According to HSE12s+SOC, InBa3O (Pm-3m) has an average DOS within approximately ±0.2 eV of the Fermi level of 0.875 states/eV per atom. According to HSE, In4BAs2PSb2 (Cm) has a heat of formation of -0.11 eV atom⁻¹. At the GGA-PBEsol level, Ta2Nb3N5 (P-6m2) shows a K0 of 348 GPa. At the WC level, AlB2-type tungsten diboride shows an atomic volume of 8.7 Å³ per atom. Experiment gives it a volume of 8.03 Å³/atom (diffraction). At the r²SCAN level, brownmillerite barium indate (-1% (001) biaxial strain) shows a theoretical Eg^dir of 1.456 eV. As measured, Ba2In2O5 (Ima2) has an optical gap of 2.94 eV (at an unstated temperature, by diffuse reflectance spectroscopy, on a polycrystal). At the PET-MAD-S 1.6 (machine-learned potential) level, zinc-blende SiGe (remark: without LO-TO splitting) shows an ω_max(Γ) of 412 cm⁻¹. Measurements on Si0.5Ge0.5 (diamond-type random alloy, Fd-3m) find a highest zone-centre phonon of 490 cm⁻¹ (film, 300 K, Raman scattering). At the r²SCAN+D3(BJ) level, Ga4Sr (Fmmm) (remark: doubtful) shows an average DOS within approximately ±0.4 eV of the Fermi level of 0.193 states/eV per atom. According to HSE, Al5P2As2Bi (R3m) (-1.5% (0001) biaxial strain) has an atomic volume of 23.0 Å³ per atom. According to GGA-PBEsol, Rh4VMg3 (R-3m) (remark: without LO-TO splitting) has an ω_max(Γ) of 337 cm⁻¹. According to PET-OMat-S (machine-learned potential), SnFeF6 (R-3) has an atomic volume of 15.1 Å³ per atom. When it is measured, the volume is 14.09 Å³/atom (diffraction). At the HSE level, Cu2Ta (Immm) shows a frequency of the lowest Γ-point optical mode (negative values denote imaginary frequencies) of 111.2 cm⁻¹. At the GGA-PBEsol level, K2AlGaS4 (C2) shows a total (electronic + ionic) dielectric constant of 7.9. At the DFT-LDA level, Ba2Mg2TeSe3 (Pm) shows a theoretical band gap of 1.59 eV. At the GGA-PBEsol level, YMgCa2 (P4mm) shows an atomic volume of 33.1 Å³ per atom. At the GGA-PBEsol level, Ni2RuFeY4 (I4/mmm) (-2.25% (110) biaxial strain) shows an average DOS within approximately ±0.2 eV of the Fermi level of 0.477 states/eV per atom, an E_strained − E_unstrained of 12.20 meV atom⁻¹ and a direction-averaged in-plane stress σip (positive for tension) of -4.877 GPa. According to r²SCAN, Al2InScN4 (P-4m2) (-2.4% (100) biaxial strain) has an atomic volume of 12.2 Å³ per atom.